Computed values

* zinc-blende GaAs, nitrogen on the arsenic site neighboring a vacant gallium site (NAs–VGa), charge -1, spin 1, about Cs symmetry, nucleus: As with 3 Ga at 2.44 to 2.46 Å, with the most spin, mean of 2 alike: r2SCAN on HSE06 geometries (remark: the isotropic part lacks core polarization; in a test radical the isotropic part was over 25% off the all-electron value) isotropic part of the ⁷⁵As hyperfine interaction 179 MHz, ⁷⁵As anisotropic HFCC (A∥ − A_iso)/2 65.7 MHz
* LaNi in Cmcm, a < c < b: DFT-r2SCAN length of lattice vector a 3.819 Å, lattice parameter b 11.046 Å, c 4.315 Å [experimental value: a = 3.907, b = 10.81, c = 4.396 Å (on the paper's own axes)]
* monoclinic HfO2, cobalt on the hafnium site (CoHf), charge -2, spin 3/2, about C1 symmetry, nucleus: O with 3 Hf at 2.09 to 2.17 Å and 1 Co at 2.29 Å, 2.29 Å from the atom with the most spin: DFT-HSE06 ¹⁷O A_iso -8.92 MHz, axial component of the ¹⁷O hyperfine tensor, (A∥ − A_iso)/2 -1.82 MHz, nuclear quadrupole coupling constant of ¹⁷O -0.77 MHz, electric field gradient asymmetry parameter 0.59, Voronoi atomic spin population ρ 0.022 electrons, local s-channel spin population (PAW-sphere projection) 0.003 electrons
* gas-phase oxygen transfer Pt(CH3)2(cod) + N2O → PtO(CH3)2(cod) + N2, cod: 1,5-cyclooctadiene: PBE0-D3(BJ)//ωB97X-D3(BJ) (remark: the same calculation in ωB97M-V missed its lab check on transition metals' reaction enthalpies; a species has a lower, rearranged form) enthalpy of reaction at 298 K 82.2 kJ/mol